| Crystal | Space group | Functional | Average volume per atom [Å^3/atom] | lab value |
|---|---|---|---|---|
| Sc2Ag2CrW3O16 | P-4m2, tetragonal | DFT-HSE06 | 14 | - |
| Nb3Mo2Ru | Cmmm, orthorhombic | DFT-PBEsol | 16 | - |
| Pb2SiO4 | Pnma, orthorhombic | DFT-PBEsol | 15 | Pb2SiO4 (C2): volume = 16.01 Å³/atom (diffraction) |
| Co2Pd2Ni3 | R3m | DFT-PBEsol | 12 | - |
| IrPtGe2 | P21/m, monoclinic | DFT-PBEsol | 16 | - |
| Ga2Al10AsP7Sb4 | Cm, monoclinic | DFT-PBEsol | 23 | - |
| RbTeS2 | P1, triclinic | optB88-vdW | 33 | - |
| Ti4CdCu | Pmmn, orthorhombic | PET-OMat-S (machine-learned potential) | 17 | - |
| HfZrPd2Ge2 | Pmn21, orthorhombic | HISS+SOC | 17 | - |
| MgGa2Se2Te2 | P1, triclinic | DFT-r2SCAN | 29 | - |
| ScV2 | I4/mmm, tetragonal | DFT-PBEsol | 16 | - |
| CuSbSF2 | Cmcm, orthorhombic | DFT-HSE06 | 18 | - |
| tetragonal SrHfO3 | I4/mcm | MS-B86bl | 14 | - |
| Mn4AlC2As | P-6m2, hexagonal | MACE-MPA-0 (machine-learned potential) | 11 | - |
| B2 MoW | Pm-3m, cubic | EAM (force field) | 16 | - |
| TiCu9 | C2/m, monoclinic | DFT-r2SCAN | 12 | - |
| LaOsGe3 | I4mm, tetragonal | r2SCAN+D3(BJ) | 20 | - |
| WMo3Ru4 | P-6m2, hexagonal | PET-OMAD-S (machine-learned potential) | 14 | - |
| YSn | P21/m, monoclinic | DFT-r2SCAN | 28 | - |
| bcc Ta | - | ADP (force field) | 18 | volume = 18.01 Å³/atom (diffraction) |
| LaIr2Ga2 | P4/nmm, tetragonal | PET-OMAD-S (machine-learned potential) | 19 | - |
| Ti2Ir2SiGe | Pmn21, orthorhombic | DFT-PBEsol | 15 | - |
| Fe3Ni8 | C2/m, monoclinic | EAM (force field) | 11 | - |
| Au2AsPO8 | C2, monoclinic | DFT-HSE06 | 15 | - |